Calculated properties

C2Cl4S2 (space group P21/c) by HSE06+D3(BJ) -> theoretical bandgap energy 4.3 eV
S3TeVW (space group P3m1) by HSE06+D3(BJ) -> electronic DOS in a window of about ±0.2 eV centered on the Fermi energy 0.091 states/eV per atom, spin polarisation near the Fermi level 45.76 %, Voigt–Reuss–Hill shear modulus 49.16 GPa, VRH Young's modulus 118.8 GPa, second-order elastic constant C11 204.7 GPa, second-order elastic constant C12 34.27 GPa
AuGeAs2 (space group C2/m), +3% biaxial strain in the (100) plane, other dimensions held by MACE-MPA-0 (machine-learned potential) -> ΔE vs. the undeformed cell 15.09 meV atom⁻¹, average of the two in-plane principal stresses (tension taken as positive) 3.557 GPa
Ag3AlGa2O6 (space group C2/m) by GGA-PBEsol -> lowest Γ-point phonon frequency excluding acoustic modes (imaginary reported as negative) -54.28 cm⁻¹
AgInMnTe3 (space group P1), under biaxial strain of -1.5% in the (100) plane by WC -> maximum atom-resolved spin moment 4.163 μ_B
wurtzite boron antimonide by optB88-vdW -> average volume per atom 19 Å³/atom
MgZn5Te2Se4 (space group Cm) by GGA-PBEsol (remark: doubtful) -> static k value 10
Nb5W (space group C2/m), same cell size and shape as WMo5 by PET-OMat-S (machine-learned potential) -> lowest Γ-point phonon frequency excluding acoustic modes (imaginary reported as negative) 145.6 cm⁻¹
BiCaMg2N (space group P4/mmm) by GGA-PBEsol -> Voigt–Reuss–Hill shear modulus 53.58 GPa, VRH Young's modulus 127.9 GPa, second-order elastic constant C11 125.1 GPa, second-order elastic constant C12 61.17 GPa, second-order elastic constant C13 28.56 GPa, second-order elastic constant C33 140.8 GPa
ordered Mg0.25Cd0.25Zn0.5 (space group I4/mmm), same cell size and shape as MgAuZn2 by r²SCAN -> electronic DOS in a window of about ±0.2 eV centered on the Fermi energy 0.273 states/eV per atom, Fermi velocity averaged over the Fermi surface 12.03 10⁵ m/s, intraband plasma frequency ω_p (isotropic average) 9.242 eV, unscreened plasma energy in the basal plane 9.218 eV, unscreened plasma frequency along c 9.290 eV, orientationally averaged ρλ figure of merit 8.232 10⁻¹⁶ Ω m²
B3AlN3As (space group Amm2), at 1.5 GPa by GGA-PBEsol -> electronic DOS in a window of about ±0.2 eV centered on the Fermi energy 0.109 states/eV per atom
strontium metatantalate (space group C2/m) by r²SCAN -> lowest Γ-point phonon frequency excluding acoustic modes (imaginary reported as negative) 105.8 cm⁻¹, mean high-frequency relative permittivity 3.613, mean long-wavelength refractive index 1.901
Sn3TeSe5 (space group P3m1) by r²SCAN (remark: doubtful: it includes the strain energy of another functional's geometry) -> E_form -0.4 eV per atom
AlAsBiGa (space group P3m1) by PET-OMAD-S (machine-learned potential) -> compression modulus 50 GPa
ordered Cu2SnSTe0.5Se1.5 (space group P1) by r²SCAN -> E_form -0.3 eV per atom
SrClBr (space group R-3m), +1% biaxial strain in the (11-20) plane by HSE -> theoretical E_g (direct) 6.138 eV
As3Sc4Se (space group Pm-3m) by PET-OMAD-S (machine-learned potential) -> compression modulus 90 GPa
FNa3Te (space group Pm-3m), biaxially strained by -2.4% in the (001) plane, cell otherwise fixed by HSE12+SOC -> lowest Γ-point phonon frequency excluding acoustic modes (imaginary reported as negative) 117.7 cm⁻¹
Cd2Mg2STe3 (space group Amm2) by M06-SX -> theoretical bandgap energy 2.0 eV
SrAl2SiSn (space group P3m1) by HSE -> electronic DOS in a window of about ±0.2 eV centered on the Fermi energy 0.125 states/eV per atom
KTlO2 (space group R3m) by r²SCAN -> unit cell dimension a 3.424 Å, c lattice constant 18.81 Å, ρ 7.187 g cm⁻³, average distance from each atom to its closest neighbor 2.418 Å
Cu3Nb (space group I4/mmm) by PET-OMAD-S (machine-learned potential) -> E_form 0.1 eV per atom
SrHfF6 (space group R-3m), on the lattice of SrTiF6 by HSE -> theoretical E_g (direct) 9.339 eV
gamma′-AlPt3, [111] axis strained uniaxially by -1.5% by MACE-MPA-0 (machine-learned potential) -> average volume per atom 15 Å³/atom
S3Se3Sn2V (space group R3), biaxially strained by +2.4% in the (0001) plane, cell otherwise fixed by r2SCAN+D3(BJ)-ATM+SOC -> electronic DOS in a window of about ±0.2 eV centered on the Fermi energy 0.286 states/eV per atom, ΔE vs. the undeformed cell 12.33 meV atom⁻¹, average of the two in-plane principal stresses (tension taken as positive) 3.352 GPa
NbO9Sn2Sr3 (space group P-3m1) by HSE (remark: doubtful: the run may have ended in a false, metastable or unconverged electronic or spin state; without LO-TO splitting) -> highest phonon wavenumber at q = 0 (without LO–TO splitting) 803 cm⁻¹
RbSe3Br (space group R3m) by LDA -> average volume per atom 33 Å³/atom
C4Si3Ti (space group P-4m2), at a pressure of 8 GPa by PET-OMat-S (machine-learned potential) -> isotropic average of the lattice thermal conductivity tensor at 300 K 117.4 W/(m K), κ_L perpendicular to c at 300 K 148.2 W/(m K), κ_L along the c axis at 300 K 55.91 W/(m K), isotropic average of the lattice thermal conductivity tensor at 300 K in the absence of isotopic disorder 131.5 W/(m K)
Rb4AuCl3 (space group Pm-3m) by EV93 -> mean high-frequency relative permittivity 2.490, mean long-wavelength refractive index 1.578, Δn (n_e − n_o) 0.000
ordered Hf1.5Ti0.5CN (space group Cmmm) by HISS+SOC -> electronic DOS in a window of about ±0.2 eV centered on the Fermi energy 0.219 states/eV per atom
Mg2Bi2S4BrCl (space group Cm) by GGA-PBEsol -> compression modulus 43 GPa
CaCl2 (space group P42/mnm) by GGA-PBEsol -> average volume per atom 28 Å³/atom; vs lab value: CaCl2 (Pnnm): volume 28.09 Å³/atom (diffraction)